DFT results

DFT (LDA) predicts that orthorhombic CuFeSi in #63 (remark: doubtful: it includes the strain energy of another functional's geometry) has a formation energy per atom of -0.20 eV atom⁻¹.

TM predicts that Ni7Si in Fm-3m (remark: doubtful: it includes the strain energy of another functional's geometry) has a formation energy per atom of -0.25 eV atom⁻¹.

PET-OMat-S (machine-learned potential) gives tetragonal In₄CdPd in #123 a formation energy per atom of -0.19 eV atom⁻¹.

TPSS predicts that Ba2Pt2Au2BiAsSn2 in Pm (remark: doubtful: it includes the strain energy of another functional's geometry) has a formation energy per atom of -0.69 eV atom⁻¹.

PET-OMat-S+D3(BJ) (machine-learned potential) gives monoclinic Mo₃S₂Se₄ in #8 a formation energy per atom of -0.79 eV atom⁻¹.

MACE-MPA-0 (machine-learned potential) gives MgLuCu2 in Fm-3m a formation energy per atom of -0.23 eV atom⁻¹.

DFT (PBEsol) predicts that monoclinic MgCd₅S₃Te₃ in #8 has a formation energy per atom of -0.58 eV atom⁻¹.

hybrid DFT (HSE06) predicts that Ga3B3As4Bi2 in P3m1 (remark: doubtful: it includes the strain energy of another functional's geometry) has a formation energy per atom of 0.11 eV atom⁻¹.

DFT (PBEsol) gives rhombohedral Cd₆S₅Se in #160 a formation energy per atom of -0.61 eV atom⁻¹.

optB88-vdW predicts that tetragonal Cu₃Hg₅ in #123 has a formation energy per atom of 0.22 eV atom⁻¹.

MACE-MPA-0 (machine-learned potential) predicts that GeSb2Se2Te2 in R-3m has a formation energy per atom of -0.01 eV atom⁻¹.

DFT (r2SCAN) gives monoclinic Sn₃Sr₂O₈ in #12 a formation energy per atom of -2.35 eV atom⁻¹.

MACE-MPA-0+D3(BJ) (machine-learned potential) gives triclinic C₂H₈Cl₂N₄Te₂Zn in #2 a formation energy per atom of -0.41 eV atom⁻¹.

PET-OMAD-S (machine-learned potential) predicts that TiCu5 in F-43m has a formation energy per atom of -0.04 eV atom⁻¹.

rMS-RPBEl gives cubic Al₄Co₈Nb₃Hf in #221 (remark: doubtful: it includes the strain energy of another functional's geometry) a formation energy per atom of -0.55 eV atom⁻¹.

PET-OMAD-S (machine-learned potential) gives Ga4NPAs2 in I-42m a formation energy per atom of -0.23 eV atom⁻¹.

RPA@r2SCAN gives Ti2Ge in I4/mcm a formation energy per atom of -0.59 eV atom⁻¹.

DFT (PBEsol) predicts that monoclinic GaInK₂Sb₂ in #8 has a formation energy per atom of -0.32 eV atom⁻¹.

DFT (r2SCAN) predicts that Ag2CdGeSe3Te in Cm has a formation energy per atom of -0.32 eV atom⁻¹.

PET-OMAD-S+D3(BJ) (machine-learned potential) gives Ba2Sr2TiGeS8 in Pm a formation energy per atom of -1.79 eV atom⁻¹.

DFT (PBEsol) predicts that β-quartz SiO₂ has a formation energy per atom of -2.88 eV atom⁻¹. Measurements on SiO2 (P3121) find a formation enthalpy of -910.9 kJ/mol, or -3.147 eV/atom (298 K, Kubaschewski thermochemical tables).

vdW-DF3-opt2 gives tetragonal Pd₄La₂P₃ in #119 a formation energy per atom of -1.10 eV atom⁻¹.

RPA@r2SCAN gives trigonal In₃As₂Sb in #164 a formation energy per atom of -0.08 eV atom⁻¹.

DFT (LDA) predicts that orthorhombic In₆PAs₅ in #21 (remark: doubtful: it includes the strain energy of another functional's geometry) has a formation energy per atom of -0.20 eV atom⁻¹.